Calculated properties

YScInN₃ (yttrium scandium indium nitride) (#44) / r²SCAN / cell volume per atom 13.0 Å³/atom
2H-WSSe / LDA / cell volume per atom 18.3 Å³/atom
Na₂LiNi₃O₆ (sodium lithium nickel oxide) (#2) / PET-OMat-S (machine-learned potential) / cell volume per atom 9.7 Å³/atom
V2CoNiGe2 (P-4m2) / SevenNet-l3i5 (machine-learned potential) / cell volume per atom 14.2 Å³/atom
PbSnO2 (P21/m) / rev-vdW-DF2 / cell volume per atom 19.2 Å³/atom
Mg₂Cd₃HgTe₆ (magnesium cadmium mercury telluride) (#5) / PBE+D3 / cell volume per atom 34.0 Å³/atom
CdO (Fm-3m) / GGA-PBEsol / cell volume per atom 13.0 Å³/atom [experimental value: volume = 12.94 Å³/atom (diffraction)]
In₂GeSiO₇ (#8) / SevenNet-l3i5 (machine-learned potential) / cell volume per atom 12.9 Å³/atom
CO2 (P6222) / GGA-PBEsol / cell volume per atom 8.1 Å³/atom [experimental value: CO2 (Pa-3): volume = 14.82 Å³/atom (150 K, diffraction)]
Ni3AgAl4 (Cmmm) / GGA-PBEsol / cell volume per atom 12.7 Å³/atom
ordered Al₀.₇₅In₀.₂₅As (#215) / PET-MAD-S 1.6 (machine-learned potential) / cell volume per atom 24.2 Å³/atom
In5PAs4 (I-4m2) / SevenNet-l3i5 (machine-learned potential) / cell volume per atom 29.0 Å³/atom